{"compound": "TiVO4", "space_group": "P21/m", "system": "(010) surface plane, 5.5 Å slab", "method": "PBEsol+SOC", "valence band maximum below the vacuum level [eV]": 4.9}
{"compound": "Cu2ZrS3", "space_group": "C2/m", "system": "(100) surface plane, 9.1 Å slab", "method": "r2SCAN", "valence band maximum below the vacuum level [eV]": 5.1}
{"compound": "Hg3S2Se", "space_group": "Cc", "system": "(010) surface plane, 6.3 Å slab", "method": "rMS-RPBEl", "valence band maximum below the vacuum level [eV]": 5.4}
{"compound": "BaCa3Se4", "space_group": "P4/mmm", "system": "(110) surface plane, 9.2 Å slab", "method": "EV93", "valence band maximum below the vacuum level [eV]": 4.0}
{"compound": "TlI3", "space_group": "Pnma", "system": "(001) surface plane, 9.6 Å slab", "method": "PBEsol", "valence band maximum below the vacuum level [eV]": 6.1}
{"compound": "Mg3Bi2", "system": "(0001)-oriented slab, ~14 Å thick, outermost Bi replaced by Sb", "method": "HSE06", "valence band maximum below the vacuum level [eV]": 5.6}
{"compound": "Ta3TeI7", "space_group": "P63mc", "system": "isolated sheet, 2-layer", "method": "HISS+SOC", "remark": "doubtful", "valence band maximum below the vacuum level [eV]": 5.8}
{"compound": "Ba2Pd6SiAs", "space_group": "R-3m", "system": "(10-10) surface, 7.7 Å film", "method": "r2SCAN", "valence band maximum below the vacuum level [eV]": 3.5}
{"compound": "CsNiBr3", "space_group": "P63/mmc", "system": "(11-20) surface, 11.1 Å film", "method": "r2SCAN", "valence band maximum below the vacuum level [eV]": 5.8}
{"compound": "SrCu2Se2", "space_group": "P-3m1", "system": "(11-20) surface, 8.2 Å film", "method": "r2SCAN+D3(BJ)", "valence band maximum below the vacuum level [eV]": 3.7}
{"compound": "Ga5As2Sb3", "space_group": "I-4m2", "system": "(100) surface, 4.2 Å film", "method": "HSEsol", "valence band maximum below the vacuum level [eV]": 5.2}
{"compound": "VSiO3", "space_group": "C2/c", "system": "(001) surface plane, 5.0 Å slab", "method": "r2SCAN", "remark": "not the ground state", "valence band maximum below the vacuum level [eV]": 4.5}
{"compound": "InRhO3 perovskite", "system": "(001) surface plane, 7.9 Å slab", "method": "HSE03", "valence band maximum below the vacuum level [eV]": 5.9}
{"compound": "Cd4ZnSe2Te3", "space_group": "Imm2", "system": "(010) surface plane, 8.8 Å slab", "method": "BEEF-vdW", "valence band maximum below the vacuum level [eV]": 5.6}
{"compound": "In3PSb2", "space_group": "Cm", "system": "(010) surface, 6.7 Å film", "method": "PBEsol", "valence band maximum below the vacuum level [eV]": 4.7}
{"compound": "Pb4SnSe4Te", "space_group": "Cm", "system": "(010) surface plane, 6.5 Å slab", "method": "HSE06", "valence band maximum below the vacuum level [eV]": 4.8}
{"compound": "BaTiS4", "space_group": "C2/c", "system": "(001) surface plane, 13.9 Å slab", "method": "r2SCAN", "valence band maximum below the vacuum level [eV]": 5.4}
{"compound": "Ba2HgSb2", "space_group": "Cmc21", "system": "(100) surface plane, 9.7 Å slab", "method": "HSE06", "valence band maximum below the vacuum level [eV]": 4.0}
{"compound": "SrHN", "space_group": "I4mm", "system": "(110) surface, 15.9 Å film", "method": "HLE17", "valence band maximum below the vacuum level [eV]": 3.2}
{"compound": "KCl2", "space_group": "C2/m", "system": "(010) surface plane, 8.7 Å slab", "method": "LDA", "valence band maximum below the vacuum level [eV]": 5.9}
{"compound": "Ga3Al2As4Sb", "space_group": "Cm", "system": "(010) surface plane, 4.1 Å slab", "method": "r2SCAN", "valence band maximum below the vacuum level [eV]": 5.5}
{"compound": "Al4P2AsSb", "space_group": "P3m1", "system": "(11-20) surface plane, 8.0 Å slab", "method": "PBEsol+D3(BJ)", "valence band maximum below the vacuum level [eV]": 5.2}
{"compound": "MgZnSe2", "space_group": "Pmn21", "system": "(100) surface plane, 10.2 Å slab", "method": "r2SCAN", "valence band maximum below the vacuum level [eV]": 6.2}
{"compound": "CaZnO2", "space_group": "Pnma", "system": "(001) surface plane, 5.3 Å slab", "method": "r2SCAN", "valence band maximum below the vacuum level [eV]": 5.9}
{"compound": "LiBa2AgP2", "space_group": "P-6m2", "system": "(11-20) surface plane, 4.4 Å slab", "method": "r2SCAN+D3(BJ)-ATM+SOC", "valence band maximum below the vacuum level [eV]": 2.6}
{"compound": "MgZn2Te3", "space_group": "I-4m2", "system": "(100) surface plane, 8.7 Å slab", "method": "HSE06", "valence band maximum below the vacuum level [eV]": 5.9}
{"compound": "hexagonal ZnTiO3", "system": "(10-11) surface plane, 16.7 Å slab", "method": "r2SCAN+D3(BJ)-ATM", "valence band maximum below the vacuum level [eV]": 6.9}
{"compound": "Zr2N2O", "space_group": "I4/mmm", "system": "(101) surface plane, 11.3 Å slab", "method": "r2SCAN+D3(BJ)-ATM", "valence band maximum below the vacuum level [eV]": 5.1}
{"compound": "RuBiSb", "space_group": "P21/c", "system": "(010) surface plane, 13.6 Å slab", "method": "HSE06", "valence band maximum below the vacuum level [eV]": 4.7}
{"compound": "SrCa8Bi6", "space_group": "R-3", "system": "(10-11) surface plane, 14.8 Å slab", "method": "PBEsol+D3(BJ)", "valence band maximum below the vacuum level [eV]": 3.3}
{"compound": "BaCuSeF", "space_group": "P4/nmm", "system": "(100) surface plane, 6.2 Å slab", "method": "vdW-DF2", "valence band maximum below the vacuum level [eV]": 3.5, "observed": "BaCuSeF (P4/nmm): ionisation energy 5.17 eV (film, XPS/UPS)"}
{"compound": "BeZn3S4", "space_group": "I-42m", "system": "(100) surface plane, 10.5 Å slab", "method": "r2SCAN", "valence band maximum below the vacuum level [eV]": 6.6}